1. C9H9ClO3 (No. 4), external pressure of 1 GPa: rVV10 average volume per atom 9.3 Å3/atom [measured: C9H9ClO3 (P21) at ambient pressure: volume 10.29 Å³/atom (122 K, diffraction)]
2. SrIn (No. 63): PBEsol average volume per atom 33.7 Å3/atom
3. MnTiF6 (No. 2), -3% biaxial strain in (010), no Poisson relaxation: HSE06 (remark: doubtful) electron effective mass m* 5.36 mₑ
4. MnLa2C2 (No. 139): MACE-MPA-0 (machine-learned potential) (remark: without LO-TO splitting) highest Γ-point phonon frequency 567 cm-1
5. Ta2CrFeRu2 (No. 12): r2SCAN (remark: doubtful) average volume per atom 14.5 Å3/atom
6. ordered SnS1.5Se0.5 (No. 156), (0001) plane strained biaxially by +3%: r2SCAN+D3(BJ) electron effective mass m* 0.40 mₑ
7. CaIr2Al7 (No. 139): PET-OMat-S (machine-learned potential) incompressibility 85 GPa
8. Y6WO12 (No. 148), [0001] axis strained by +2%, remaining dimensions unchanged: r2SCAN (remark: doubtful) electron effective mass m* 5.90 mₑ
9. Hf4CuAl (P4/mmm): PET-OMat-S (machine-learned potential) (remark: without LO-TO splitting) highest Γ-point phonon frequency 267 cm-1
10. MgGeZnSe3 (No. 156), external pressure of 1.5 GPa: SevenNet-0 (machine-learned potential) average volume per atom 20.8 Å3/atom
11. C10H7I2NO3S (No. 2): SevenNet-0+D3(BJ) (machine-learned potential) (remark: doubtful: it relaxed to a cell whose proportions differ from the given one's by over 8%; without LO-TO splitting) highest Γ-point phonon frequency 2975 cm-1
12. Ni3AgSn3 (No. 8), using the Ni3CuSn3 cell parameters: LDA density of states within about 0.2 eV of the Fermi energy 0.503 states/eV per atom